| formula | space group | system | expt. | theory | remark | result |
|---|---|---|---|---|---|---|
| barium yttrium lutetium oxide Ba4Y3LuO10 | Cm, no. 8 | -1% (010) biaxial strain | - | DFT-r2SCAN | without LO-TO splitting | top zone-centre optical mode 671 cm-1 |
| cobalt hafnium silicide Co2HfSi2 | I4/mmm, no. 139 | +3% (100) biaxial strain | - | PET-MAD-S 1.6 (machine-learned potential) | - | volume 13.5 A^3/atom |
| Ge3Si | R3m, no. 160 | -1% (0001) biaxial strain | - | GLLB-SC | - | theoretical energy band gap 0.56 eV |
| zinc cadmium oxide Zn3CdO4 | Pm-3m, no. 221 | - | - | vdW-DF3-opt2 | - | polycrystalline transverse sound velocity 2.859 km/s; θD from elastic constants 431.1 K |
| cesium zinc thallium fluoride CsZnTlF4 | I4mm, no. 107 | +3% uniaxial deformation along [001] | - | optB88-vdW | - | ΔE vs. the undeformed cell 2.006 meV/atom; stress along the uniaxial loading direction (positive for tension) 1.168 GPa |
| CaMgSi | F-43m | - | - | DFT-PBEsol | - | formation energy -0.37 eV per atom |
| K2SnGeBr6 | R3, no. 146 | - | - | SCAN+rVV10 | doubtful: it includes the strain energy of another functional's geometry | formation energy -1.36 eV per atom |
| HfZrO4 (HZO) | Cmmm, no. 65 | +1.5% (100) biaxial strain | - | DFT-PBEsol | without LO-TO splitting | top zone-centre optical mode 759 cm-1 |
| zirconium molybdenum sulfide ZrMoS4 | Pm, no. 6 | +3% (001) biaxial strain | - | DFT-r2SCAN | - | DOS within ~0.2 eV of EF 0.623 states/eV per atom |
| La2CuAuZn4Ge2 | Amm2, no. 38 | - | - | WC | doubtful: it includes the strain energy of another functional's geometry | formation energy -0.50 eV per atom |
| KNO2 | Cm | - | volume 18.41 Å³/atom (diffraction) | DFT-HSE06 | - | volume 19.0 A^3/atom |
| Mo2SSe2Te | P3m1, no. 156 | with the lattice vectors of Hf2SSe2Te | - | PBEsol+SOC | - | DOS within ~0.2 eV of EF 0.917 states/eV per atom; largest atomic spin magnetic moment 0.001 Bohr magnetons |
| wurtzite AlP | P63mc | - | AlP (cubic, F-43m): smallest direct gap 3.6 eV (4.2 K, at Γ point) | DFT (LDA) | - | theoretical min. direct gap 2.349 eV |
| intermetallic Y3ZnCd2In6 | C2/m, no. 12 | - | - | DFT-PBEsol | - | polycrystalline P-wave velocity 4.034 km/s; polycrystalline transverse sound velocity 2.349 km/s; θD from elastic constants 274.2 K |
| platinum copper telluride PtCuTe4 | P2/m, no. 10 | - | - | DFT-HSE06 | - | DOS within ~0.4 eV of EF 0.360 states/eV per atom |
| intermetallic AuPbBi | F-43m, no. 216 | with the lattice vectors of AuSnBi | - | PBEsol+SOC | without LO-TO splitting | top zone-centre optical mode 94 cm-1 |
| Ga2At3 | I41/amd | +1.5% biaxial strain in the (110) plane, other dimensions held | - | SCAN+rVV10 | doubtful | DOS within ~0.2 eV of EF 0.121 states/eV per atom |
| Ge3S5Se | Cm, no. 8 | - | - | DFT-r2SCAN | doubtful: it includes the strain energy of another functional's geometry | formation energy -0.24 eV per atom |
| cubic cadmium telluride | - | -2% (111) biaxial strain | unstrained CdTe (F-43m): volume 34.01 Å³/atom (diffraction) | vdW-DF2 | - | volume 38.4 A^3/atom |
| Ra4As3PH4 | R3m, no. 160 | - | - | TM | - | formation energy -0.70 eV per atom |
| intermetallic HfTa3In8 | I4/mmm, no. 139 | - | - | r2SCAN+SOC | doubtful | mixing energy relative to HfIn2 and TaIn2 in the P4/mmm structure -3.591 meV/atom |
| tantalum germanide Ta2Ge3 | I4/mmm, no. 139 | - | - | DFT-PBEsol | - | lowest zone-center optical phonon frequency (negative if imaginary) 81.61 cm-1; ab-plane electron-phonon resistivity at 300 K 60.01 uOhm cm; c-axis ρe-ph at 300 K 24.02 uOhm cm; dimensionless electron–phonon coupling λel-ph 0.681; electron mean free path at 300 K 4.346 nm |
| L21 ScCu2In | - | - | - | DFT-r2SCAN | - | DOS within ~0.2 eV of EF 0.345 states/eV per atom; Fermi-surface average of vF 6.387 10⁵ m/s; intraband plasma frequency ωp (isotropic average) 4.973 eV; ρ0λ averaged over transport directions 13.37 10⁻¹⁶ Ω m² |
| Cd4Zn3S5Te2 | R3m | - | - | DFT-r2SCAN | - | lowest zone-center optical phonon frequency (negative if imaginary) 17.74 cm-1 |